DFT results

Mn₆Sb₂S₉ (P3̄1m) was studied in r2SCAN+rVV10, where its ΔH_f equals -0.81 eV per atom. Within r2SCAN, Tc9Ni (Amm2) is found to have a net magnetic moment μ of 0.00 Bohr magnetons per atom. A (201)-oriented surface of Sc₃Se₄ (C2/m) was studied in r2SCAN, where its electron work function equals 4.06 eV. Within r2SCAN+rVV10, a (010)-oriented surface of K₂PdP₂ (Cmcm) is found to have a surface energy of 0.39 J/m^2. CaCu₂O₃ (Cmmm) was studied in r2SCAN+U, where its volume equals 11.9 Å³ per atom. Within r2SCAN, Cu₄Au₃ (Immm) is found to have a shear modulus μ of 39 GPa and a Young's modulus of 108 GPa. FeAlF₅ (C2/c) (temperature: 300) was studied in Boltzmann equation in PET-OMat, on a structure that the potential relaxed and DFT didn't, where its mean phonon thermal conductivity κ_ph at 300 K from the Peierls-Boltzmann equation with a learned interatomic potential equals 3.66 W m⁻¹ K⁻¹, its maximum directional lattice thermal conductivity κ_lat at T = 300 K (BTE with MLIP force constants) equals 4.92 W m⁻¹ K⁻¹, its smallest principal value of the MLIP-based BTE lattice thermal conductivity tensor at 300 K equals 2.42 W m⁻¹ K⁻¹, its ratio of maximum to minimum directional lattice thermal conductivity at 300 K from the Boltzmann transport equation with a machine learning interatomic potential equals 2.04, its isotropic average of κ_l at 300 K in the absence of isotopic disorder (MLFF-based Boltzmann transport calculation) equals 3.66 W m⁻¹ K⁻¹ and its average phonon linewidth-to-frequency ratio at 300 K from the Boltzmann transport equation with a machine-learned interatomic potential equals 4.78 %. KMo₃S₃ (P6₃/m) was studied in r2SCAN, where its polarization-dependent reflectance difference (555 nm) equals 15 points. Within PBEsol, V3W (R-3m) is found to have a shear modulus μ of 52 GPa and a Young's modulus of 145 GPa. Within r2SCAN, K₃AlO₃ (C2/m) is found to have a ΔH_f of -2.17 eV per atom. Cu3TaTe4 (P-42m) was studied in r2SCANh, where its calculated minimum vertical gap between the valence and conduction bands equals 1.37 eV, its ρ_calc equals 6.66 g/cc and its energy relative to competing phases equals 76 meV/atom. Within r2SCAN+rVV10, Bi₂O₂(TeO₃) (C2) (remark: without LO-TO splitting) is found to have a highest phonon wavenumber at q = 0 (without LO–TO splitting) of 765 cm-1. In the lab, Bi2O2(TeO3) (Aem2) shows a highest zone-centre phonon of 762 cm⁻¹ (nanostructure, 20 nm, Raman). Ba₂HfNbO₅N (P4mm) (gap: G0W0) was studied in the Bethe-Salpeter equation (on r2SCAN's bands), where its S_1 exciton binding energy (BSE) equals 0.263 eV and its splitting between the lowest singlet and the first non-dark singlet equals 263 meV. Ni₃In₂Sb (P6/mmm) was studied in r2SCAN, where its ρ_calc equals 8.57 g/cc, its cohesive energy equals 3.72 eV per atom and its density of states at the Fermi level equals 0.667 per eV per atom. CaZn3O4 (Pmn21) was studied in r2SCAN, where its K_0 equals 127 GPa. MnAu (P4/mmm) was studied in r2SCAN, where its calculated energy band gap equals 0.00 eV. When MnAu (phase not stated) is measured, the band gap is 0 eV (metallic, no gap).